Q: What does DFT-PBEsol give for Ba5P4 in Cmce?
A: The volume is 31.3 Å³/atom.
Experiment gives Ba5P4 (Pnma) a volume of 32.10 Å³/atom (diffraction).

Q: What does hybrid DFT (HSE06) give for a (0001)-oriented slab of CrCo$_3$ (ca. 8 Å thick, outermost cobalt exchanged for iridium)?
A: The computed band gap is 0.00 eV.